Computed values

* 3R-NbS₂: hybrid DFT (HSE06) computed lowest direct bandgap 0.70 eV
* RbReO4 (Pnma): hybrid DFT (HSE06) computed lowest direct bandgap 6.02 eV
* Hg2Cd2TeSe3 (C2): hybrid DFT (HSE06) computed lowest direct bandgap 0.65 eV, computed band gap in the presence of spin-orbit coupling 0.48 eV
* SiC (#61): hybrid DFT (HSE06) computed lowest direct bandgap 3.24 eV [observed: SiC (3C, F-43m): smallest direct gap = 6.0 eV (298 K)]
* Lu₂O₂S (#194): hybrid DFT (HSE06) computed lowest direct bandgap 4.04 eV, computed band gap in the presence of spin-orbit coupling 3.97 eV [observed: Lu2O2S (P-3m1): optical gap = 4.48 eV (at an unstated temperature, by diffuse reflectance, on a powder)]
* Mn₂Fe(CN)₆ (#162): hybrid DFT (HSE06) computed lowest direct bandgap 4.93 eV
* Bi2Ge2O7 (C2/m): hybrid DFT (HSE06) computed lowest direct bandgap 3.16 eV
* KAgZnSiO₄ (#7): hybrid DFT (HSE06) computed lowest direct bandgap 3.62 eV, density ρ 4.48 g/cm^3